Calculated properties

Crystal; Space group; Case; observed; Method; Remark; Calculated E_gap [eV]
lead iridium rhodium nitride Pb2IrRhN2; Pmmm, no. 47; -; -; PBEsol+DMFT; -; 0.0
CH2P4; P1; -; -; HSE06+D3(BJ); -; 1.5
intermetallic Ca2PdPt; Fm-3m, no. 225; -; -; PBEsol; -; 0.0
Sr6SiGeO2; Imm2, no. 44; -; -; MVS; -; 0.7
MgCdHgCuO4; Cm, no. 8; -; -; HSE06; doubtful; 1.0
zirconium molybdenum carbide ZrMo3C4; I4/mmm, no. 139; -; -; HSE06; -; 0.0
magnesium hafnium oxide Mg2HfO4; C2/m, no. 12; -; -; optB88-vdW; -; 3.9
potassium gallium telluride KGaTe2; I-42d, no. 122; -; -; HSE06; -; 2.2
indium gallium arsenide InGa2As3; I-4m2, no. 119; -; -; revTPSS; -; 0.2
ordered CdS0.6Se0.4; I-4m2, no. 119; [001] axis strained uniaxially by +2%; -; MVS; -; 1.9
Al6PAs5; P-4m2, no. 115; pressure: 4 GPa; -; M06-2X; -; 4.0
yttrium niobium boride YNb2B6; P6/mmm, no. 191; -; -; r2SCAN+rVV10; -; 0.0
alpha-Sr2VO4; -; (100) biaxial strain, ε = +2.4%; Sr2VO4 (I4/mmm): band gap = 0.2 eV (film, optical conductivity); PBEsol+SOC; -; 0.0
InB3As4; R3m, no. 160; pressure: 10 GPa; -; HSE06; -; 0.0
Ti4CN3; I4/mmm; on the lattice of Zr4CN3; -; HSE06; -; 0.0
Mg4STe2Se; Pm; -; -; HSE06; -; 2.4
lithium yttrium aluminum oxide Li2YAlO4; I-42m, no. 121; same cell size and shape as Li2LaAlO4; -; HSE03; -; 5.9
strontium calcium oxide SrCa5O6; C2/m, no. 12; (001) biaxial strain, ε = -1%; -; HSE06; -; 5.2
intermetallic Mo5Pt; Cmmm, no. 65; -; -; r²SCAN; -; 0.0
intermetallic BaIr2Pd; R3m, no. 160; -; -; HISS; -; 0.0
hafnium tantalum nitride HfTaN; P3m1, no. 156; same cell size and shape as HfZrN; -; WC; -; 0.0
BiSbSTe2; Cm, no. 8; [010] axis strained uniaxially by -1%; -; RS-DDH; -; 0.7
AgCu2PS4; Pmn2_1, no. 31; +1.6% equibiaxial strain in (001), other strain components zero; -; HSE06; -; 2.3
scandium indium aluminum nitride Sc2InAlN4; C2/m, no. 12; -; -; PBEsol; -; 1.6
LaGaAsF; P4/nmm; -; -; HSE06; -; 0.0
lithium silver aluminum selenide LiAgAl2Se4; I-42m, no. 121; -; -; BEEF-vdW; -; 1.5
Al4SeS3Cl4; P1, no. 1; -; -; revTPSS; -; 4.0
magnesium cadmium zinc sulfide Mg2CdZn3S6; P3m1, no. 156; -; -; N12; -; 1.0
Ta2TiSiC4; P3m1, no. 156; -; -; PBEsol; -; 0.0
CsHO; Cmc21; -; -; DD-r2SCANH; -; 7.3
Ca4SnN4; P-1; on the lattice of Ca4TiN4; -; TASK; -; 2.6
indium telluride In3Te4; R-3m, no. 166; (0001) biaxial strain, ε = -0.5%; -; LDA; -; 0.0